Calculated properties

As measured, MnO2 (P42/mnm) has a volume of 9.21 Å³/atom (diffraction). As measured, MnO2 (phase not stated) has a formation enthalpy of -125.4 kcal/mol (298 K).
Q: What does LDA give for cubic MnO₂ in Fd-3m (compare: structure)?
A: The volume V calculated within the local density approximation (LDA) is 10.31 Å3/atom, the E_form calculated within the LDA is -1.792 eV/atom and the LDA max. site moment is 2.40 μ_B.

Q: What does LDA give for Hf2Pd3 in P4/mmm (compare: mixture)?
A: The volume V calculated within the local density approximation (LDA) is 17.19 Å3/atom and the E_form calculated within the LDA is -0.680 eV/atom.

Q: What does LDA give for monoclinic TlLuP₂O₈ in C2/m (compare: mixture)?
A: The volume V calculated within the local density approximation (LDA) is 12.70 Å3/atom and the E_form calculated within the LDA is -2.577 eV/atom.

In experiments on Pt2La (Fd-3m), the volume is 19.63 Å³/atom (diffraction).
Task: estimate the LDA result for C15 Pt₂La (compare: elements).
Answer: volume V calculated within the local density approximation (LDA) 18.98 Å3/atom and E_form calculated within the LDA -1.090 eV/atom

Q: What does LDA give for cubic PdP₃ in Im-3 (compare: mixture)?
A: The volume V calculated within the local density approximation (LDA) is 16.36 Å3/atom and the E_form calculated within the LDA is -0.370 eV/atom.

Q: What does LDA give for rhombohedral Y₂Te₃ in R-3m (compare: structure)?
A: The volume V calculated within the local density approximation (LDA) is 31.93 Å3/atom and the E_form calculated within the LDA is -1.371 eV/atom.

Q: What does LDA give for tetragonal PtTl₂I₆ in P4/mnc (compare: mixture)?
A: The volume V calculated within the local density approximation (LDA) is 32.83 Å3/atom and the E_form calculated within the LDA is -0.353 eV/atom.

Q: What does LDA give for monoclinic HgAgAsTe₃ in Cc (compare: mixture)?
A: The volume V calculated within the local density approximation (LDA) is 26.55 Å3/atom and the E_form calculated within the LDA is -0.016 eV/atom.

Q: What does LDA give for YTaN2 in P63/mmc (compare: mixture)?
A: The volume V calculated within the local density approximation (LDA) is 11.59 Å3/atom and the E_form calculated within the LDA is -1.848 eV/atom.

Task: estimate the LDA result for tetragonal AlInN₂ in I-42d (compare: mixture).
Answer: volume V calculated within the local density approximation (LDA) 12.38 Å3/atom and E_form calculated within the LDA -0.901 eV/atom

In experiments on CaLiBO3 (Pbca), the volume is 10.30 Å³/atom (diffraction).
Task: estimate the LDA result for hexagonal CaLiBO₃ in P6₃/m (compare: elements).
Answer: volume V calculated within the local density approximation (LDA) 10.85 Å3/atom and E_form calculated within the LDA -2.931 eV/atom

In experiments on NbNaSe2 (P63/mmc), the volume is 20.10 Å³/atom (diffraction).
Q: What does LDA give for hexagonal NbNaSe₂ in P6₃/mmc (compare: elements)?
A: The volume V calculated within the local density approximation (LDA) is 19.32 Å3/atom and the E_form calculated within the LDA is -1.088 eV/atom.

Q: What does LDA give for hexagonal PbPt₂Y in P6₃/mmc (compare: mixture)?
A: The volume V calculated within the local density approximation (LDA) is 20.07 Å3/atom and the E_form calculated within the LDA is -0.793 eV/atom.

Task: estimate the LDA result for orthorhombic PtNbGe in Pnma (compare: elements).
Answer: volume V calculated within the local density approximation (LDA) 15.43 Å3/atom and E_form calculated within the LDA -0.597 eV/atom

Q: What does LDA give for Hf7O8N4 in P1 (compare: mixture)?
A: The volume V calculated within the local density approximation (LDA) is 11.50 Å3/atom and the E_form calculated within the LDA is -3.132 eV/atom.

When Co3O4 (Fd-3m) is measured, the volume is 9.43 Å³/atom (296 K, diffraction) and the formation enthalpy is -891 kJ/mol (298 K).
Task: estimate the LDA result for orthorhombic Co₃O₄ in Cmmm (compare: structure).
Answer: volume V calculated within the local density approximation (LDA) 8.74 Å3/atom, E_form calculated within the LDA -1.256 eV/atom and LDA max. site moment 1.83 μ_B

Q: What does LDA give for rhombohedral HfHgO₃ in R-3c (compare: mixture)?
A: The volume V calculated within the local density approximation (LDA) is 12.57 Å3/atom and the E_form calculated within the LDA is -2.438 eV/atom.